Calculated properties

Mg2Zn5Te7 [Imm2, No. 44], neutral magnesium-on-tellurium antisite (Mg_{Te}) (site 4 of 4), cell size N_atoms = 28 | PBEsol | computed widest gap near the Fermi level 0.667 eV | computed gap between filled and empty levels 0.667 eV
In2AlF6 [C2/m, No. 12], oxygen-on-fluorine substitution (O_{F}) (2-fold site), dopant: O, 4.17% | WC | density of states within about 0.4 eV of the Fermi level 0.030 states/eV per atom
K2Li2HfSe4 [C2/m], neutral Se vacancy (3-fold site), 27-atom cell, from the pure elements | HSE06 (remark: doubtful: it includes the strain energy of another functional's geometry) | defect formation energy 4.15 eV
In3PAs2(10-10) slab [P-3m1, No. 164], d_slab = 3.4 Å | MS-B86bl | computed band gap 0.00 eV [observed: bulk In3PAs2 (alloy, F-43m): band gap = 0.7 eV (0 K, transmission edge and photoluminescence)]
Cs3InBr4 [I4/mmm, No. 139] | PET-OMAD-S (machine-learned potential) | energy of formation -1.57 eV per atom
Mg2ScWO6 [R3, No. 146], calcium-on-magnesium substitution (Ca_{Mg}) (site 2 of 2), site fraction 1/8 | PBEsol | density of states within about 0.4 eV of the Fermi level 0.532 states/eV per atom
WN [Cmcm, No. 63] | HSE06 | computed band gap 0.00 eV
HfZrTiNi4As3P [Pm] | SevenNet-0 (machine-learned potential) | energy of formation -0.83 eV per atom
In5Ga3Te2Se6 [P3m1, No. 156] | r2SCAN+rVV10 | computed widest gap near the Fermi level 0.390 eV | computed gap between filled and empty levels 0.390 eV
HfSiO4 [I41/amd, No. 141], sodium-on-hafnium substitution (Na_{Hf}), site fraction 1/6 | PBEsol+SOC (remark: doubtful: the moment doesn't fit the electron count, so bands are partly filled on this k-mesh) | net spin moment of the cell 2.783 μB | largest spin moment on one atom 0.404 μB | largest orbital moment on one atom, in size 0.003 μB
TaIrNi4 [F-43m, No. 216] | r2SCAN | energy of formation -0.30 eV per atom
Al2TeSe4(101) slab [I4/m, No. 87], d_slab = 9.7 Å | PBEsol | electron affinity 4.18 eV
Zr2Ta2MoC5 [C2/m, No. 12], neutral molybdenum-on-tantalum antisite (Mo_{Ta}), 30-atom host supercell, chemical potentials taken from the elemental phases | r2SCAN | defect formation energy 1.58 eV
U3As4 [I-43d, No. 220], lead-on-arsenic substitution (Pb_{As}), site fraction 1/16 | rVV10 (remark: doubtful: it includes the strain energy of another functional's geometry) | substitution energy 2.45 eV
Rh2NiGe [Fm-3m], (110) surface, 8.3 Å film | HISS (remark: doubtful: the run may have ended in a false, metastable or unconverged electronic or spin state) | work function 4.73 eV
TiSi3C4 [Amm2, No. 38], neutral vacancy on the silicon sublattice (V_{Si}) (site 1 of 2), cell size N_atoms = 64 | HSE06 | computed gap between filled and empty levels 0.791 eV | net spin moment of the cell 0.000 μB | largest spin moment on one atom 0.317 μB
Pt2S2SeTe [P2/m, No. 10], neutral sulfur-on-tellurium antisite (S_{Te}), cell size N_atoms = 24 | r2SCAN+rVV10 | density of states within about 0.4 eV of the Fermi level 0.122 states/eV per atom
Ti3In2Se6 [C2/m], V substituting for Ti (site 2 of 2), 1 in 9 | PBEsol | density of states within about 0.4 eV of the Fermi level 0.544 states/eV per atom | spin polarisation near the Fermi level 1.98 % | net spin moment of the cell 1.935 μB | largest spin moment on one atom 1.658 μB
NbWPd2Si2(010) slab [P21/m, No. 11], d_slab = 3.7 Å | TM (remark: doubtful: it includes the strain energy of another functional's geometry) | surface energy 2.48 J/m²
Cr5P4 [I4/m, No. 87] | HSE06 | density of states within about 0.4 eV of the Fermi level 0.344 states/eV per atom
CsB3H3 [Fm-3m, No. 225], neutral interstitial copper (Cu_{i}), 28-atom host supercell, chemical potentials taken from the elemental phases | PBEsol | defect formation energy 3.56 eV
IrSbP(010) slab [P21/c, No. 14], d_slab = 6.2 Å | HSE06 | ionization potential 5.27 eV
Ni2VS4 [Imma] | PBEsol | density of states within about 0.4 eV of the Fermi level 0.585 states/eV per atom | spin polarisation near the Fermi level 9.30 % | largest spin moment on one atom 0.782 μB
MgRhZn [I4/mmm, No. 139] | PBEsol+DMFT | largest lasting moment of a d shell in the paramagnet 0.035 μB | largest instantaneous moment of a d shell 0.911 μB | mass enhancement of the quasiparticles 1.047
MgRuAs [Pnma, No. 62] | PBEsol | density of states within about 0.4 eV of the Fermi level 0.447 states/eV per atom
SrPdSb [P63/mmc], (11-20) surface, 11.2 Å film | PBEsol | surface energy 0.97 J/m²
Sn3Ge2S2Se8 [Cm, No. 8], sheet, 1L | HSE06+D3 | mean distance to the nearest neighbour 2.558 Å | height between the outermost atoms 3.225 Å | lattice constant a 3.687 Å | lattice constant b 31.94 Å
NbV4W5(110) slab [P4/mmm, No. 123], d_slab = 8.7 Å | SevenNet-0 (machine-learned potential) | surface energy 3.47 J/m²
CaMg4Pd2 [P42/mnm], (001) surface, 11.0 Å film | PBEsol | surface energy 0.98 J/m²
CrB-type YSi, tin-on-silicon substitution (Sn_{Si}), site fraction 1/16 | mBEEF (remark: doubtful: it includes the strain energy of another functional's geometry) | substitution energy 0.43 eV
HfCo2NiSi5 [P3m1, No. 156] | rev-vdW-DF2 | density of states within about 0.4 eV of the Fermi level 0.380 states/eV per atom
Li5CuO4(100) slab [P-1, No. 2], d_slab = 6.6 Å | HISS (remark: doubtful: it includes the strain energy of another functional's geometry) | surface energy 0.60 J/m²